DFT results

GaNi₂P, (010) slab, about 8 Å thick, orientation given in the ordered crystal's axes, with antimony in place of the outermost phosphorus by HSE -> calculated band gap 0.00 eV
InBi₂O₄F(010) in C2/m, t_film = 3.4 Å by r²SCAN -> calculated band gap 3.75 eV
PdAu2Zn6 in C2/m, (001) surface, 7.8 Å film by HSE -> calculated band gap 0.00 eV
BiCaLi(100) in Pnma, t_film = 11.5 Å by HSE -> calculated band gap 0.90 eV
orthorhombic bismuth manganite(100), t_film = 11.2 Å by HISS -> calculated band gap 2.16 eV; vs experiment: bulk BiMnO3 (monoclinic distorted perovskite, C2/c): band gap 0.9 eV (powder, soft X-ray emission and absorption)
B₆P₅N in P6̄2m by GW (G0W0@HSE06) -> calculated band gap 1.13 eV
Sn₂Ta(0001) in P6₄22, t_film = 7.4 Å by r2SCAN-L -> calculated band gap 0.00 eV
AlBNP(112̄0) in P3m1, t_film = 9.5 Å by WC -> calculated band gap 1.57 eV
Al₄GaP₂Sb₃ in Imm2 by GGA-PBEsol -> calculated band gap 0.56 eV
Mg5CdHg2Se8 in Cm by WC -> calculated band gap 0.79 eV
Ti2Pt2GaSb in I-42d, (110) surface, 6.4 Å film by r²SCAN -> calculated band gap 0.00 eV
IrRh in Pmmn, (110) surface, 4.4 Å film by HSE -> calculated band gap 0.00 eV
Zn₄Ru(110) in I4/m, t_film = 8.8 Å by HISS -> calculated band gap 0.00 eV
AlCo₂Ir(110) in P4/mmm, t_film = 9.2 Å by HSE -> calculated band gap 0.00 eV
Ni₂YMgSi₂ in P3̄m1 by vdW-DF-cx -> calculated band gap 0.00 eV
AlAu₈(100) in C2/m, t_film = 4.4 Å by r²SCAN -> calculated band gap 0.00 eV
AlGa₄As₃Sb₂ in Cm by HSE -> calculated band gap 0.35 eV
PtLi₂Br₆ in P3̄1m, atomically thin sheet, 3-layer by r2SCAN+D3(BJ) -> calculated band gap 1.97 eV
Sn₂CuPdLa in P2₁/m by HSE -> calculated band gap 0.00 eV
ZnPt₂Sc(110) in P4/mmm, t_film = 9.3 Å by DFT-LDA -> calculated band gap 0.00 eV
Pt₂Ru(001) in I4/mmm, t_film = 11.7 Å by HISS -> calculated band gap 0.00 eV
Pt3Cu in P4/mmm, (110) surface, 5.8 Å film by HSE -> calculated band gap 0.00 eV
silver aluminate(100) in Pna2₁, t_film = 8.0 Å by GW (G0W0@PBEsol) -> calculated band gap 2.89 eV; vs experiment: AgAlO2 (Pna21): optical gap 2.8 eV (give or take 0.1, at an unstated temperature, by diffuse reflectance, on a powder)
In₃CuAgAu(110) in C2/m, t_film = 14.1 Å by r2SCAN+SOC -> calculated band gap 0.00 eV
Hf2Co2Zn in Immm, (010) surface, 10.3 Å film by DFT-LDA -> calculated band gap 0.00 eV
CuKTe, (112̄0) slab, about 11 Å thick, orientation given in the ordered crystal's axes, with cesium in place of the outermost potassium by GGA-PBEsol -> calculated band gap 1.28 eV
Fr₃As(0001) in P6₃/mmc, t_film = 17.0 Å by HSE -> calculated band gap 0.00 eV
MoPd5CuAg in Fmm2 by r²SCAN -> calculated band gap 0.00 eV
NiRhNb in Amm2 by MS0 -> calculated band gap 0.00 eV
NbK₃O₂S₂ in Fmm2 by HSE -> calculated band gap 4.25 eV
ZrY₂N₃(101̄0) in P3̄m1, t_film = 8.7 Å by r²SCAN -> calculated band gap 0.00 eV
AlNiRuMg(110) in F4̄3m, t_film = 16.8 Å by MVS -> calculated band gap 0.00 eV